Hg8CaSr3 (space group Cm, no. 8) was studied in PET-OMAD-S (machine-learned potential), where its Voigt–Reuss–Hill shear modulus equals 15.10 GPa, its Hill-averaged Young's modulus equals 40.17 GPa, its maximum phonon frequency at Γ (simulation cell) equals 161.6 cm-1, its ΔE_mix vs. Imma CaHg2 and Imma SrHg2 equals 1.298 meV/atom, its ν_VRH equals 0.330 and its aggregate compressional wave velocity V_P equals 2.447 km s⁻¹. Within PBEsol, Au8CrZr (space group P4/m, no. 83) (on the lattice of ZrTiAu8) is found to have a lowest optical-branch frequency at the BZ center (negative for an imaginary mode) of 58.99 cm-1. Within PET-OMAD-S (machine-learned potential), In4Au3 (space group Cmmm, no. 65) (remark: doubtful: it relaxed to a cell whose proportions differ from the given one's by over 8%) is found to have a Voigt–Reuss–Hill shear modulus of 8.95 GPa, a Hill-averaged Young's modulus of 25.60 GPa, a ν_VRH of 0.430, an aggregate compressional wave velocity V_P of 2.554 km s⁻¹, an aggregate shear-wave velocity V_S of 0.895 km s⁻¹ and a Debye temperature from elastic constants of 107.6 K. AlInZr4 (space group P-6m2, no. 187) was studied in rev-vdW-DF2, where its N(E) within ~0.2 eV of E_F equals 0.988 states/eV per atom. Within PET-OMat-S (machine-learned potential), Al3Lu4N7 (space group R3m, no. 160) (remark: without LO-TO splitting) is found to have an ω_max(Γ) of 660 cm-1. SnAg (space group Cmcm, no. 63) was studied in PBEsol, where its volume equals 21.4 Å3/atom. Within r²SCAN+rVV10, In2Ni3Se2 shandite is found to have a N(E) within ~0.2 eV of E_F of 0.503 states/eV per atom. ZnSrLiF6 (space group P312, no. 149) (-0.75% biaxial strain in the (0001) plane) was studied in MACE-MPA-0 (machine-learned potential), where its strain energy equals 0.382 meV/atom and its mean biaxial stress (tension positive) equals -0.580 GPa. Nb2Mo (space group Cmcm) was studied in r²SCAN, where its computed electronic band gap equals 0.00 eV. Within PBEsol, NbTi2Sb (space group P4/mmm, no. 123) is found to have a computed electronic band gap of 0.00 eV. Within HSE06, niningerite (MgS) is found to have a volume of 17.5 Å3/atom. When it is measured, the volume is 17.61 Å³/atom (diffraction). Within MGGAC, Ag2LaCaAs2 (space group P-3m1, no. 164) (on the lattice of CaLaPd2As2) is found to have a computed electronic band gap of 0.00 eV.